Simulation summary

LDA predicts that chalcopyrite ZnSnP2 (I-42d) (+2% biaxial strain in the (110) plane) has a calculated band gap of 0.4 eV. Experiment gives unstrained ZnSnP2 (chalcopyrite, I-42d) a band gap of 1.45 eV.
HSE06+D3 predicts that GaS (R-3m) (+2% isotropic strain within the (10-10) plane) has a mean electron mass of 0.53 m_e.
r2SCAN predicts that ZnIn2S2TeSe (P1) has a mean electron mass of 0.17 m_e.
PBEsol gives half-Heusler VCoGe a mean electron mass of 0.38 m_e.
PET-OMat-S (machine-learned potential) gives Ta2Al (I4/mmm) an energy of formation of -0.1 eV/atom. As measured, Ta2Al (P42/mnm) has a formation enthalpy of -34.2 kJ/mol (298 K, Knudsen effusion mass spectrometry).
r²SCAN+D4 gives MgCdHgSe3 (C2221) a mean electron mass of 0.11 m_e.
r2SCAN predicts that trirutile Ta2VO6 (+1% isotropic strain within the (100) plane) (remark: not the ground state) has a largest spin moment on one atom of 2.462 μB, an energy relative to the unstrained cell of 1.881 meV/atom and a mean in-plane stress, positive in tension of 2.705 GPa.
MACE-MPA-0 (machine-learned potential) predicts that Cu4Hg2SiGeS4Se4 (P1) (at 4 GPa) has a volume of 21 Å³/atom.
PBEsol predicts that Co2PdSi2 (P3m1) (keeping the Co2NiSi2 lattice) has a density of states within about 0.2 eV of the Fermi level of 0.695 states/eV per atom, a spin polarisation near the Fermi level of -39.16 % and a largest spin moment on one atom of 1.674 μB.
LDA predicts that VRhPtPd (P4mm) (remark: doubtful: it includes the strain energy of another functional's geometry) has an energy of formation of -0.3 eV/atom.
MACE-MPA-0 (machine-learned potential) predicts that Sc5Mn4Pd (P4/mmm) (remark: without LO-TO splitting) has a top optical phonon of 193 cm-1.
PBEsol gives Ni7Pd2 (P-62m) a lowest optical phonon at the zone centre (negative if imaginary) of 36.53 cm⁻¹.
PET-OMat-S (machine-learned potential) gives SrPdSb3 (I4mm) a lowest optical phonon at the zone centre (negative if imaginary) of 42.01 cm⁻¹.
SCC-DFTB+LJ (tight binding) gives C4H10 (P2_1/c) (at 4 GPa) a calculated band gap of 12.2 eV.
HSE06 predicts that TaCo2 (Fd-3m) (at 6 GPa) has a density of states within about 0.2 eV of the Fermi level of 0.791 states/eV per atom, a spin polarisation near the Fermi level of 16.45 % and a largest spin moment on one atom of 1.454 μB.
r2SCAN predicts that Pt6Co5Si (Cmmm) has a density of 15.38 g/cm³, a mean distance to the nearest neighbour of 2.544 Å, a lattice constant a of 3.837 Å, a lattice constant b of 11.63 Å, a lattice constant c of 7.229 Å and a mean distance from the Co site to its 12 nearest neighbours of 2.675 Å.
r2SCAN gives Cr8Ir (I4/mmm) (under uniaxial strain of -1.5% in the [001] direction) a lattice constant a of 8.623 Å, a lattice constant c of 2.800 Å, a density of 9.704 g/cm³, a mean distance to the nearest neighbour of 2.388 Å, a shortest distance from Ir to its first shell of neighbours of 2.559 Å and a longest distance from Ir to its first shell of neighbours of 2.895 Å.
r2SCAN gives Mo3Al2C (P4_132) a lattice constant a of 6.857 Å, a density of 7.290 g/cm³, a mean distance to the nearest neighbour of 2.285 Å, a shortest distance from Mo to its first shell of neighbours of 2.152 Å and a longest distance from Mo to its first shell of neighbours of 2.152 Å. Experimentally, it has a = 6.864 Å (single crystal, 300 K).
PET-OMat-S (machine-learned potential) gives Ba4AgAu2Bi (R3m) (R3m ordered phase, 75% dissimilar pairs) a shear modulus (Hill average) of 9.49 GPa, a Young's modulus (Hill average) of 25.21 GPa, a highest zone-centre vibration of the computed cell of 89.27 cm⁻¹, an energy relative to the R-3m order of -0.310 meV/atom, a Poisson's ratio (Hill average) of 0.328 and a longitudinal speed of sound in a polycrystal of 2.255 km/s.
MS-PBEl predicts that MgTi2Pt4Zn (R-3m) has a density of states within about 0.2 eV of the Fermi level of 0.632 states/eV per atom.
PBEsol gives cubic double perovskite Sr2WCdO6 (Fm-3m) an energy of formation of -2.4 eV/atom.
HISS gives Co2AgCu (P4mm) a calculated band gap of 0.0 eV.
GFN1-xTB (tight binding) gives BP (P4_2/mnm) a hole mass (harmonic mean over directions) of 0.316 m_e.
PBEsol gives VSn2O6 (P4_2/mnm) (keeping the MoSn2O6 lattice) (remark: doubtful: the gap is so narrow that the bands may be crossed or inverted) a calculated band gap of 0.1 eV.